Computed values

| compound | symmetry | theory | average volume per atom [A^3/atom] | lab value |
|---|---|---|---|---|
| SnTe | Pnma | DFT (r2SCAN) | 33.7 | SnTe (Fm-3m): volume = 31.45 Å³/atom (diffraction) |
| Ta7Ni18Pd3 | P21/m | DFT (r2SCAN) | 12.5 | - |
| Cs3Pt2Se4 | C2/c | DFT-PBEsol | 34.8 | - |
| GeOsSe | Pca2₁ | r2SCAN+rVV10 | 17.4 | - |
| ScZrCo₂Si₂ | Pmn2₁ | DFT (r2SCAN) | 14.7 | - |
| Ag₆Be₂GaSn₂MoTe₁₂ | Fmm2 | r2SCAN+rVV10 | 30.1 | - |
| BaSrTh₂Sc₄Pt₂Ge₂N₂ | Pmma | DFT (r2SCAN) | 22.2 | - |
| trizinc dinitride (Zn₃N₂) | R3̄m | DFT (r2SCAN) | 12.9 | - |
| ordered AlAs₀.₂₅P₀.₇₅ | P6₃mc | DFT (r2SCAN) | 21.1 | - |
| Nb₂₉N₅₀ | Amm2 | DFT (r2SCAN) | 13.1 | - |
| In₄GeTe₄ | I4̄3m | r2SCAN+rVV10 | 36.2 | - |
| EuMg₃(BF₄)₈ | C2/m | r2SCAN+rVV10 | 11.2 | - |
| CdAl₂Te₄ | Pmn2₁ | r2SCAN+rVV10 | 32.2 | - |
| HgCrO4 | I41/amd | r2SCAN+U | 13.5 | - |
| dodecacalcium hepta-aluminate (Ca₁₂Al₁₄O₃₃) | I4̄ | DFT (r2SCAN) | 14.5 | - |
| Co₈Ge₃As₅ | Pm | DFT (r2SCAN) | 13.0 | - |
| Nb3Ag | P4/nmm | DFT (r2SCAN) | 17.9 | - |
| CeNb2C3 | P-3m1 | DFT-PBEsol | 12.5 | - |
| CuMgSe4O10 | P-1 | r2SCAN+U+rVV10 | 13.5 | - |
| cubic pyrochlore lead pyrotantalate | - | r2SCAN+rVV10 | 13.9 | - |
| NiCuAl₂ | Fm3̄m | DFT (r2SCAN) | 12.2 | - |
| carborundum (SiC) | R3m | DFT (r2SCAN) | 10.3 | SiC (P3m1): volume = 10.34 Å³/atom (diffraction) |
| Sb(SeO3)F3 | C2/m | vdW-DF-cx | 16.1 | - |
| Hf₃N₂ | R3m | DFT (r2SCAN) | 13.9 | - |
| Sr₄SnO₆ | R3̄c | DFT (r2SCAN) | 15.5 | - |
| Ba₂Sr₂Ca₂H₇Cl₄F | Pmm2 | DFT (r2SCAN) | 18.8 | - |
| BaLa₉Al₂N₈ | P4/nmm | DFT (r2SCAN) | 21.3 | - |
| Lu6Y5AgO18 | P-1 | DFT (r2SCAN) | 14.4 | - |
| Pd₃Bi₂Te₂ | P3m1 | vdW-DF-cx | 23.2 | - |
| rubidium tantalate (RbTaO₃) | Pm3̄m | hybrid DFT (HSE06) | 13.1 | RbTaO3 (C2/m): volume = 16.53 Å³/atom (diffraction) |
| Ni₂Pt₈Cu₃Zn₂Al | P4/mmm | DFT (r2SCAN) | 13.6 | - |
| Ag₂CdSn₃Se₂S₆ | R3̄m | r2SCAN+rVV10 | 23.1 | - |